Crystal; Symmetry; Case; Functional; Remark; Net moment [μB/atom]; experiment
nickel; P6_3/mmc; -; LDA; -; 0.59; Ni (fcc, Fm-3m): saturation moment per atom = 0.62 μB
Mo2S5Se3V2; P3m1; ε_[1-100] = +1.6%, uniaxial; PBE+D3(BJ); -; 0.14; -
LaYV2O6; P4/mmm; -; PBEsol; -; 0.24; -
Mn2NbO6V; R3; -; PBE; not the ground state; 1.20; -
Fe3Ni5; Pmm2; -; PBE; -; 1.37; -
Fe4PdPt3; Cmmm; -; r²SCAN; -; 1.77; -
Ba2O6RuTi; Amm2; (001) in-plane biaxial strain of +1.5%; PBEsol+U; doubtful; 0.03; -
NiTiO3; R3c; +2% biaxial strain in the (0001) plane; PBE; -; 0.00; unstrained NiTiO3 (R-3): saturation moment per atom = 0.446 μB (in a saturating field, 1.5 K, pulsed-field magnetisation)
BaBe2FeO4; P-62c; -; PBE+U; -; 0.50; -
Al5Cu2IrRu; Pmm2; -; PBE; -; 0.08; -
AgTi; Pm-3m; -; PBE; -; 0.53; -
FeNbSe4; P2/m; -; r²SCAN; -; 0.35; -
HfWTi2O8; Cmmm; -; r²SCAN; -; 0.17; -
HfV; P-6m2; -; AM05; -; 0.55; -
cubic Laves phase Co2Hf; -; -; PBE; doubtful; 0.42; -
Sr3NiTa2O9; P-3m1; -; r²SCAN; -; 0.13; -
KMnO3Rb2; C2/m; -; r²SCAN; -; 0.00; -
BiF2N2V; Cmmm; sheared by +4.5% between the [001] and [100] axes; LDA; -; 0.16; -
Co3LuPt2Sb; R-3m; -; PBE; -; 0.00; -
CuIn2O4; Fd-3m; -; HSE06; -; 0.14; -
sodium manganese(III) oxide; P-1; -; vdW-DF; -; 0.00; -
GaMn2Ni4Tl; R-3m; -; vdW-DF-cx; -; 1.00; -
Co2MoW; Cmmm; keeping the TaMoCo2 lattice; SCAN; -; 0.32; -
Ca4Ga2Mn2O11; P4/mmm; -; HSEsol; not the ground state; 0.32; -